Simulation summary

## hexagonal AlCa₂GaSi₂ in P6̄m2
r²SCAN+rVV10 results
volumetric mass density: 2.98 g/cm^3
decomposition energy ΔEd (compound minus competing phases): 12 meV/atom
cohesive energy of the solid: 3.97 eV/atom
electronic density of states at the Fermi level N(EF): 0.41 per eV per atom

## cubic MgS₄Sc₂ in Fd3̄m
PBEsol, Reuss's bound at 300 K results
bulk modulus in the Reuss approximation at 300 K calculated with the PBEsol functional: 72.6 GPa

## trigonal PdPtSn₂ in P3̄m1
r2SCAN meta-GGA results
volume per atom: 20.2 Å³ per atom

## orthorhombic BrF₂Sb in Ama2
r²SCAN+rVV10 results
enthalpy of formation: -1.86 eV/atom

## KLaSiS4 in P21
r²SCAN+rVV10 results
remark: or more
maximum eigenvalue of the hole effective-mass tensor: 50 m_e

## NaBe2F5 in P321
r²SCAN+rVV10 results
computed band-gap energy: 7.62 eV

## rhombohedral O₆ReV in R3
r²SCAN, of the electrons alone, at long wavelengths results
refr. index: 2.443
linear birefringence: 0.275

## monoclinic K₃MoO₇P in C2/m
r2SCAN meta-GGA results
enthalpy of formation: -2.38 eV/atom

## Ca3Ni4As4 in P-6m2
r2SCAN meta-GGA results
volumetric mass density: 4.76 g/cm^3
decomposition energy ΔEd (compound minus competing phases): 203 meV/atom
cohesive energy of the solid: 3.93 eV/atom
electronic density of states at the Fermi level N(EF): 0.84 per eV per atom

## orthorhombic InLiS₂ in Pmc2₁
DFT (PBEsol) results
phonon-screened binding energy Eb of the lowest-energy exciton: 0.0543 eV
phonon-screened radius of the lowest exciton: 16.5 angstrom
relative reduction in the lowest exciton's binding energy due to phonon screening: 46 %
energy below which phonons contribute 90% of the ionic screening: 51 meV
direct-exciton binding energy Eb divided by the energy ħω of the highest polar modes: 1.06

## zinc blende SeZn in F4̄3m
r2SCAN meta-GGA results
high-frequency dielectric constant ε∞ (r2SCAN): 6.39
experiment: electronic permittivity 5.9

## cubic F₆Fr₂Ge in Fm3̄m
HSE06 hybrid DFT results
enthalpy of formation: -2.85 eV/atom